DFT results

- cubic AgAlLi2 (F-43m): DFT (r2SCAN) mean atomic volume 15.4 Å^3/atom [observed: volume 16.00 Å³/atom (diffraction)]
- Sr4H2O3 (P-3m1), no spin: DFT (PBE) mean atomic volume 17.6 Å^3/atom
- Mn3Ga2O8 (P-1): DFT (r2SCAN) mean atomic volume 10.9 Å^3/atom
- tetragonal AlH4K (I41/a): DFT (r2SCAN) mean atomic volume 15.0 Å^3/atom [observed: volume 15.62 Å³/atom (diffraction)]